Compound & Symmetry & System & Functional & Remark & Result & experimental value \\
\hline
spinel Ti2LiO4 & - & - & vdW-DF3-opt2 & without LO-TO splitting & top optical phonon 626 cm-1 & Ti2LiO4 (Fd-3m): highest zone-centre phonon 625.4 cm⁻¹ (film, 294 K, polarised Raman scattering) \\
CdCl2 & R-3m & - & RPBE & it relaxed far from the starting structure & highest phonon at Γ with LO-TO splitting 211 cm⁻¹ & - \\
perovskite NiKF3 & - & - & PET-OMat, Reuss's bound at 300 K, on a structure that the potential relaxed and DFT didn't & - & bulk modulus 69 GPa & bulk modulus 85.07 GPa (cubic perovskite, 298 K, adiabatic, from single-crystal elastic constants, ultrasonic pulse) \\
GdFeO3 & Pnma & - & r2SCAN+U & with HSE06's ε∞ & highest phonon at Γ with LO-TO splitting 651 cm⁻¹ & - \\
Tl2O & R-3m & - & optB86b-vdW & - & volume 23.2 Å³/atom & volume 22.51 Å³/atom (diffraction) \\
zinc-blende AlP & F-43m & - & revPBE+D3 & - & isotropic shear modulus 46.8 GPa; isotropic Young's modulus 120 GPa; isotropic Poisson's ratio 0.282; elastic constant C11 133 GPa; elastic constant C12 71.5 GPa; elastic constant C13 71.5 GPa & - \\
bixbyite In2O3 & Ia-3 & - & r2SCAN+D4 & - & energy of formation -1.90 eV/atom & formation enthalpy -925.79 kJ/mol, or -1.919 eV/atom (cubic, 298.15 K) \\
europium iron garnet (Fe5Eu3O12) & - & - & RPBE & - & lattice constant a 12.712 Å & a = 12.498 Å (garnet) \\
monticellite (CaMgSiO4) & Pnma & - & r2SCAN+rVV10 & - & volume 12.0 Å³/atom & volume 12.24 Å³/atom (diffraction) \\
MoPt2-type Pt2V & Immm, #71 & - & r2SCANh & - & spin moment of V 1.45 μB & - \\
ZnNa2Ge2S6 & Cc, #9 & on the r2SCAN structure & r2SCANh & - & theoretical band gap 3.42 eV & band gap 3.25 eV \\
B1 CeN & - & - & vdW-DF2 & - & volume 17.8 Å³/atom & volume 15.73 Å³/atom (diffraction) \\
perovskite CoKF3 & Pm-3m, #221 & - & B3LYP & without LO-TO splitting & top optical phonon 399 cm-1 & highest zone-centre phonon 422.9 cm⁻¹ (infrared reflectivity fit) \\
ZnNa2Ge2Se6 & I4/mcm, #140 & - & PBE0 & - & energy of formation -0.73 eV/atom & - \\
Na2WO4 & Fd-3m & on the r2SCAN structure & RPA & - & cohesive energy 5.18 eV per atom & - \\
Rb3Ta2AsS11 & Cc & - & revTPSS & - & volume 27.5 Å³/atom & volume 25.67 Å³/atom (100 K, diffraction) \\